We ran TM on the neutral Mo vacancy (V_Mo) in Ti2MoAl5 (P4/mmm) (32-atom cell) and found that its electronic density of states near the Fermi level (within about 0.4 eV) is 0.649 states/eV per atom.
When Cd at the In position (Cd_In) (site 8 of 8) in ordered InAs0.625Sb0.375 (Pm) (1 in 16) is calculated with r2SCAN, the substitution energy is 0.74 eV.
We ran LDA on the (110) surface of K2ZrF6 (C2/c) (11.3 Å film) and found that its valence band maximum below the vacuum level is 7.41 eV.
When the (001) surface of Sc8Ta (I4/mmm) (9.0 Å film) is calculated with SOGGA (remark: doubtful: it includes the strain energy of another functional's geometry), the surface energy γ is 1.31 J m⁻².
When a neutral Ga antisite on the Al site (Ga_Al) (site 1 of 3) in Sr2ZnGa3Al4 (P-4m2) (40-atom cell) is calculated with r2SCAN, the electronic density of states near the Fermi level (within about 0.4 eV) is 0.227 states/eV per atom.
When a film, in (001) orientation, of NiCu3 (about 13 Å thick ({10-10} on the underlying hexagonal axes), with In for the outermost Cu) is calculated with PBEsol, the electron work function is 4.19 eV.
We ran HSE06+D3(BJ) on 2H beta-CuCNS and found that its calculated widest DOS gap near the Fermi level EF is 3.215 eV and its calculated HOMO-LUMO gap is 3.215 eV. Measurements on CuCNS (P63mc) find a band gap of 3.6 eV.
We ran r2SCAN on ZrMn6AlSn5 (P-6m2) (remark: doubtful) and found that its GH is 52.40 GPa, its VRH-averaged elastic modulus E is 126.6 GPa, its elastic modulus C11 is 127.5 GPa, its elastic modulus C12 is 34.65 GPa, its elastic modulus C13 is 39.70 GPa and its elastic modulus C33 is 176.3 GPa.
We ran SevenNet-0 (machine-learned potential) on Mn at the Ti position (Mn_Ti) in TiRh5 (Cmmm) (1 in 6) and found that its substitution energy is 2.28 eV.
When the (100) face of Sc4SiPS2 (I-4m2) (5.2 Å film) is calculated with r2SCAN, the electron work function is 3.54 eV.
When neutral Ar in an interstitial position (Ar_i) in Ta4Ni5Sn5 (I-4) (28-atom cell, from the pure elements) is calculated with PBEsol, the defect formation enthalpy ΔHf is 3.85 eV.
We ran r2SCAN on W at the Mo position (W_Mo) in MoPt2Si3 (Pmc2_1) (1 in 4) and found that its electronic density of states near the Fermi level (within about 0.4 eV) is 0.193 states/eV per atom.
When Bi at the Sb position (Bi_Sb) in Mg2InSbN4 (Pmn2_1) (1 in 4) is calculated with PBEsol, the substitution energy is 1.83 eV.
When a neutral Ir vacancy in LaIr2GeSi (I4mm) (25-atom cell, from the pure elements) is calculated with r2SCAN, the defect formation enthalpy ΔHf is 1.75 eV.
We ran rVV10 on a 2D sheet of NiTa2S6 (C2/m) (2 layers) and found that its cleavage energy is 0.45 J m⁻².
We ran HISS on a neutral Pt antisite on the Si site (Pt_Si) in Zr2PtSi2 (Immm) (35-atom cell) and found that its electronic density of states near the Fermi level (within about 0.4 eV) is 0.394 states/eV per atom.
When the (11-20) face of Sc4InC2S (P-6m2) (6.7 Å film) is calculated with HSE06 (remark: doubtful: it includes the strain energy of another functional's geometry), the surface energy γ is 1.55 J m⁻².
When a neutral Co interstitial in 4H-SiC (P63mc) (72-atom cell, from the pure elements) is calculated with PBEsol, the defect formation enthalpy ΔHf is 4.48 eV.
We ran rVV10 on I at the Se position (I_Se) (site 2 of 3) in monoclinic arsenic triselenide (P2_1/c) (1 in 24) (remark: doubtful: the moment doesn't fit the electron count, so bands are partly filled on this k-mesh) and found that its total spin magnetic moment of the cell is 0.779 Bohr magnetons and its largest on-site spin moment is 0.210 Bohr magnetons.
When Zr4Ru (P-1) is calculated with HSE06, the calculated band gap Eg is 0.00 eV.
When V2PtNi8 (C2/m) is calculated with SevenNet-l3i5 (machine-learned potential), the ΔEf is -0.25 eV/atom.
We ran HSE06 on InSb2Se (P-1) and found that its calculated band gap Eg is 1.23 eV.
When Pd at the Si position (Pd_Si) in fluorite-type cobalt disilicide (1 in 32) is calculated with r2SCAN+rVV10 (remark: doubtful), the substitution energy is 1.52 eV.
We ran MACE-MPA-0 (machine-learned potential) on ThCuAsO (P4/nmm) and found that its bulk modulus is 129 GPa.
We ran PBEsol on Ti4MoCo3 (P4/mmm) and found that its electronic density of states near the Fermi level (within about 0.2 eV) is 0.937 states/eV per atom, its GH is 53.06 GPa, its VRH-averaged elastic modulus E is 145.6 GPa, its elastic modulus C11 is 257.6 GPa, its elastic modulus C12 is 199.0 GPa and its elastic modulus C13 is 118.6 GPa.
We ran PET-OMat-S (machine-learned potential) on SrZnBiH (P3m1) and found that its ΔEf is -0.49 eV/atom.
We ran PBEsol on the neutral Sn vacancy (Vac_Sn) in Ta3V4Sn (P4/mmm) (32-atom cell, from the pure elements) and found that its defect formation enthalpy ΔHf is 4.24 eV.
We ran HSE06 on the (010) face of Nb3WMo2 (Cm) (6.4 Å film) (remark: doubtful: it includes the strain energy of another functional's geometry) and found that its surface energy γ is 3.41 J m⁻².
When LaRhSn3 (I4mm) is calculated with HISS+SOC, the calculated band gap Eg is 0.00 eV.
When a (100) film of LaIr2Al2 (about 8 Å thick (on the ordered crystal's own axes), with Cd for the outermost Al) is calculated with HSE06, the electron work function is 3.91 eV.
We ran PBEsol on In at the Au position (In_Au) in Pt2Au2Cu3 (P-1) (1 in 8) and found that its substitution energy is -0.54 eV.
When F substituting for O in Cs2IrOCl5 (Cmcm) (1 in 4) is calculated with HISS (remark: doubtful), the calculated widest DOS gap near the Fermi level EF is 2.626 eV.